Computed values

ordered Mg0.5Zn0.5O (Cm, #8), shear strain of +3% between the [100] and [010] directions by rigid-ion Morse (force field) -> strain energy 1.339 meV/atom, shearing stress 1.210 GPa
TaS2, sheet, on the lattice of TaSe2 by WC -> calculated energy gap 0.00 eV
Li2PbO2 (C2/c, #15) by WC -> K_0 41 GPa
ordered MnTe0.5Se0.5 (P3m1, #156) by SCAN -> maximum spin magnetic moment on a single atom 4.486 μB
InS, freestanding sheet by PBEsol -> calculated minimum direct band gap 1.685 eV
KNa2PS4 (I-42m, #121) by LDA -> frequency of the lowest Γ-point optical mode (negative values denote imaginary frequencies) 61.35 1/cm
Pb2LaTaO6 (Pmm2, #25) by PBE0@PBE -> calculated minimum direct band gap 3.851 eV
NaTaO3 (R-3) by MACE-MPA-0 (machine-learned potential) -> average volume per atom 13.4 A^3/atom; vs experimental value: NaTaO3 (Pnma): volume = 12.54 Å³/atom (diffraction)
CdMgSSe (R3m) by MACE-MPA-0+D3(BJ) (machine-learned potential) -> K_0 52 GPa
Rb5KCo2O5 (Cm, #8) by PBE+U -> formation energy from the elements -1.37 eV per atom
MoMn3O8 (P2/m, #10), -1% (001) biaxial strain by PBE -> maximum first-shell bond length around manganese 1.967 Å, strain perpendicular to the (001) plane 1.185 %
TiMn2 Laves phase, (0001) in-plane biaxial strain of +2%, no out-of-plane cell relaxation by PBEsol -> mean distance to the closest neighbouring atom 2.469 Å, minimum first-shell distance around Ti 2.755 Å, maximum first-shell bond length around titanium 2.916 Å
Ga2AlAs3 (Imm2, #44) by vdW-DF-C09 -> calculated minimum direct band gap 0.933 eV
Pb2SrF6 (I4/mmm, #139) by SevenNet-0 (machine-learned potential) -> frequency of the lowest Γ-point optical mode (negative values denote imaginary frequencies) -99.46 1/cm
cubic perovskite RbZnF3, +0.5% (111) biaxial strain by PBE -> average volume per atom 14.8 A^3/atom; vs experimental value: unstrained RbZnF3 (P63/mmc): volume = 14.50 Å³/atom (diffraction)
D0a NbNi3, +0.75% (001) biaxial strain by PBEsol -> unit-cell edge length a 4.225 Å, length of lattice vector b 5.081 Å, length of lattice vector c 4.463 Å, crystallographic density D_x 9.323 g/cm3, mean distance to the closest neighbouring atom 2.497 Å, minimum first-shell distance around Ni 2.484 Å; vs experimental value: NbNi3 (Pmmn): a = 4.25, b = 5.11, c = 4.54 Å (diffraction, on the paper's own axes)
ordered Ba0.5Sr0.5ZrO3 (Amm2, #38), -0.75% uniaxial strain parallel to [010] by rigid-ion Morse (force field) (remark: doubtful) -> average volume per atom 14.5 A^3/atom
cubic perovskite SrMoO3 by PBEsol -> average volume per atom 12.3 A^3/atom
thortveitite-type In2Si2O7, +0.75% (100) biaxial strain by PET-OMAD-S (machine-learned potential) -> strain energy 0.938 meV/atom, average in-plane normal stress (+ tensile, − compressive) 1.644 GPa
A15 Nb3Ga by PBE -> crystallographic density D_x 8.326 g/cm3, mean distance to the closest neighbouring atom 2.666 Å, unit-cell edge length a 5.180 Å, average of the 12 shortest interatomic distances from the Ga site 2.896 Å; vs experimental value: a = 5.176 Å (A15)
ordered TiSe1.5S0.5 (Cm, #8) by PBE+D3(BJ) -> average volume per atom 19.9 A^3/atom
FeCo2Ni (P4/mmm) by EAM (force field) -> frequency of the lowest Γ-point optical mode (negative values denote imaginary frequencies) 202.2 1/cm
Ga2AlN3 (P3m1, #156), -1.5% uniaxial strain parallel to [11-20] by PW91 -> hole effective mass m_h* harmonically averaged over directions 0.476 m0, strain energy 2.194 meV/atom, stress along the uniaxial loading direction (positive for tension) -4.183 GPa
hexagonal CsMgCl3 (P63/mmc), -4.5% biaxial strain in the (0001) plane, other dimensions held by optB88-vdW -> strain energy 24.10 meV/atom, average in-plane normal stress (+ tensile, − compressive) -3.249 GPa